{"formula": "sodium bismuth sulfide (NaBiS2)", "sg": "P4/mmm", "xc": "SevenNet-l3i5 (machine-learned potential)", "cell volume per atom [Å³/atom]": 23}
{"formula": "sodium aluminate (NaAlO2)", "sg": "R3m", "case": "under 4.5 GPa pressure", "xc": "PBE+D3(BJ)", "cell volume per atom [Å³/atom]": 10}
{"formula": "CdZn2Se3", "sg": "P3m1", "xc": "LDA", "cell volume per atom [Å³/atom]": 24}
{"formula": "orthorhombic nickel germanide", "case": "+1.6% uniaxial strain parallel to [100]", "xc": "MACE-MPA-0 (machine-learned potential)", "cell volume per atom [Å³/atom]": 14, "expt.": "unstrained NiGe (Pnma): volume 13.40 Å³/atom (diffraction)"}
{"formula": "KLaSn2O6", "sg": "I-42m", "xc": "r2SCAN", "cell volume per atom [Å³/atom]": 13}
{"formula": "NaAgBr2", "sg": "P4/mmm", "xc": "PET-MAD-S 1.6 (machine-learned potential)", "cell volume per atom [Å³/atom]": 25}
{"formula": "Sr2HfTiO6", "sg": "Pmm2", "case": "(001) in-plane biaxial strain of +2.4%", "xc": "PBEsol", "cell volume per atom [Å³/atom]": 13}
{"formula": "NbCu5", "sg": "P6_322", "xc": "PBE", "cell volume per atom [Å³/atom]": 13}